First-principles data

LaY2LuO6 (Cm), +0.75% biaxial strain in the (100) plane / PBE / lattice constant a: 13.42 Å / lattice constant b: 3.572 Å / lattice constant c: 6.811 Å / density: 6.689 g/cm³ / mean distance to the nearest neighbour: 2.247 Å / shortest distance from O to its first shell of neighbours: 2.195 Å
O1 Sn1, sheet / r2SCAN / mean distance to the nearest neighbour: 2.120 Å / height between the outermost atoms: 2.648 Å / lattice constant a: 4.429 Å / lattice constant b: 5.636 Å / mean distance from the Sn site to its 4 nearest neighbours: 2.253 Å
Cl4 Pt1 Rb2 (P4/mmm) / PBEsol / density: 3.826 g/cm³ / mean distance to the nearest neighbour: 2.593 Å / lattice constant a: 7.100 Å / lattice constant c: 4.371 Å / mean distance from the Rb site to its 8 nearest neighbours: 3.335 Å
GaAlO3 (R3m), -3% uniaxial strain along [1-100] / HSE06@PBE / theoretical band gap: 3.71 eV; vs measured: GaAlO3 (alloy, R-3c): band gap = 6.45 eV (film, XPS energy-loss onset)
Ge2 S3 Se5 Sn2, sheet, under an in-plane biaxial strain of -2.4% / LDA (remark: doubtful) / electron affinity: 5.78 eV
Cs2 F2 Ga1 H4 Li1 (C2/m), -1% uniaxial deformation along [001] / PBEsol (remark: without LO-TO splitting) / highest zone-center phonon frequency: 1496 cm-1
C2 Si1 Ti1 (P6<sub>3</sub>mc) / PBE / mean electron effective mass: 0.70 m_e
Ge9 Si2 Sn1 (P3m1), (0001) biaxial strain, ε = +1.2% / PBEsol / strain normal to the (0001) plane: -0.466 %
HfZr3C4 (Pm-3m), -1% uniaxial strain along [111] / r2SCAN / volume: 12.8 Å³/atom
Cu2 In1 O4 Sc1 (P312) / MACE-MPA-0+D3(BJ) (machine-learned potential) / volume: 13.5 Å³/atom
N4 Sn3 (P31c) / r2SCAN / mean electron effective mass: 0.12 m_e
Cd1 F2 (P4<sub>2</sub>/mnm), (001) biaxial strain, ε = +1.2% / PBE / volume: 16.2 Å³/atom; vs measured: unstrained Cd1 F2 (Fm-3m): volume = 13.03 Å³/atom (diffraction)
Ge2 O8 Si1 Sn1 (P-1), (001) biaxial strain, ε = +1% / BLYP / volume: 10.4 Å³/atom
MnVNP (Cc), +1.6% biaxial strain in the (001) plane, other dimensions held / PBEsol (remark: doubtful) / energy relative to the unstrained cell: 6.332 meV/atom
Al4 As3 P1 (Pmm2), (001) biaxial strain, ε = +1% / LDA (remark: doubtful) / mean electron effective mass: 0.30 m_e
S1 Se3 W2, sheet, uniaxial strain of +3% in the sheet plane, transverse to the shortest primitive vector, no Poisson relaxation / Stillinger-Weber (force field) / energy relative to the unstrained cell: 10.71 meV/atom / uniaxial stress, positive in tension: 3.663 N/m